Task: estimate the GW (G0W0 from LDA) result for zinc-blende SiGe [F-43m] (+1% biaxial strain in the (001) plane).
Answer: calculated energy band gap 0.80 eV
In experiments on Si0.5Ge0.5 (alloy, amorphous), the optical gap is 1.43 eV (film, hydrogenated a-Si,Ge:H, about 50 at.% Ge, magnetron sputtered, Tauc plot).

Task: estimate the PBEsol result for CuAu-ordered InGaP2.
Answer: second-order elastic constant C33 113.3 GPa, second-order elastic constant C44 52.22 GPa, Poisson's ratio (Voigt–Reuss–Hill average) 0.270, hardness (Vickers, empirical estimate) 6.107 GPa, longitudinal sound velocity vl (polycrystalline) 5.330 km/s and polycrystalline transverse sound velocity 2.991 km/s

Task: estimate the HSE06@PBE result for SnGeSi2O8 [Cmm2] (-3% biaxial strain in the (001) plane).
Answer: calculated minimum direct energy gap 4.850 eV

Q: What does r2SCAN give for MoSnTe4 [P3m1, no. 156] (remark: doubtful: it includes the strain energy of another functional's geometry)?
A: The E_form is -0.01 eV per atom.

Task: estimate the r2SCAN result for TiHf2NbC4 [C2/m, no. 12] (+1.6% biaxial strain in the (100) plane).
Answer: cell length a 10.54 Å, cell length b 3.251 Å, length of lattice vector c 5.627 Å, theoretical density 9.553 g cm⁻³, average nearest-neighbor distance 2.259 Å and minimum first-shell distance around Hf 2.290 Å

Task: estimate the LDA result for In2GaAlN4 [Pm, no. 6] (-1% uniaxial strain along [010]).
Answer: CBM effective mass 0.13 m₀

Q: What does LDA give for Ti4ZrN5 [R-3m, no. 166] (at 6 GPa)?
A: The mean atomic volume is 9.5 Å³/atom.

Q: What does revTPSS give for InAl3O6 [R3, no. 146]?
A: The reciprocal of the direction-averaged inverse hole effective mass is 2.002 m₀.

Task: estimate the PBE result for a sheet of TaMoS2Se2 (+0.5% biaxial strain in its plane).
Answer: work function φ 5.61 eV

Q: What does PBEsol give for Heusler MnFe2Al (remark: not the ground state)?
A: The mean atomic volume is 11.1 Å³/atom.

Q: What does r2SCAN give for CrP [P-6m2]?
A: The DOS near EF (about ±0.2 eV) is 0.470 states/eV per atom and the ⟨vF⟩ is 4.289 10⁵ m/s.

Q: What does RPBE give for D03 Fe3Ga [Fm-3m, no. 225]?
A: The total magnetic moment per atom is 1.55 μB per atom.

Task: estimate the PET-MAD-S 1.6 (machine-learned potential) result for Au3CuSn4 [P2/m] (-1.6% biaxial strain in the (010) plane).
Answer: E_strained − E_unstrained 4.062 meV/atom and average in-plane stress (tensile positive) -1.903 GPa

Q: What does MACE-MPA-0 (machine-learned potential) give for Pt3Fe [P4/mmm, no. 123]?
A: The mean atomic volume is 15.0 Å³/atom.
Experiment gives Pt3Fe (Pm-3m) a volume of 14.42 Å³/atom (diffraction).

Q: What does PBE give for NbAlN2 [P-3m1, no. 164] (+2.4% biaxial strain in the (0001) plane, other dimensions held)?
A: The average nearest-neighbor distance is 2.132 Å, the minimum first-shell distance around N is 2.082 Å and the first-shell N bond distance (max.) is 2.283 Å.

Q: What does PBEsol give for B1 lithium bromide (at 1.5 GPa) (remark: doubtful)?
A: The reciprocal of the direction-averaged inverse hole effective mass is 0.828 m₀.

Q: What does PET-OMat-S (machine-learned potential) give for In3BP4 [Pm, no. 6]?
A: The G_VRH is 21.37 GPa and the polycrystalline Young's modulus (Hill) is 57.98 GPa.

Task: estimate the PET-OMat-S+D3(BJ) (machine-learned potential) result for Sc2AlN3 [R3, no. 146].
Answer: frequency of the lowest Γ-point optical mode (negative values denote imaginary frequencies) 131.4 cm^-1

Q: What does PET-MAD-S 1.6 (machine-learned potential) give for Y2ScInN4 [C2/m, no. 12]?
A: The K0 is 168 GPa.

Q: What does rVV10 give for WTi3Se4Te4 [P3m1] (on the lattice of WMo3Se4Te4)?
A: The average nearest-neighbor distance is 2.657 Å and the mean bond length between the Ti site and its 6 nearest neighbours is 2.708 Å.

Q: What does SevenNet-l3i5 (machine-learned potential) give for MgZrRuIn [F-43m, no. 216]?
A: The E_form is -0.17 eV per atom.

Q: What does CHGNet 0.3.0 (machine-learned potential) give for cubic perovskite cesium tin tribromide (+2.4% biaxial strain in the (001) plane, other dimensions held)?
A: The E_strained − E_unstrained is 5.194 meV/atom and the average in-plane stress (tensile positive) is 0.784 GPa.

Q: What does PBEsol give for Mg5Cd3S8 [P-4, no. 81] (-0.5% uniaxial strain along [100])?
A: The mean atomic volume is 23.3 Å³/atom.

Task: estimate the PBE result for ScLuAl2O6 [P-3m1, no. 164].
Answer: E_form -3.24 eV per atom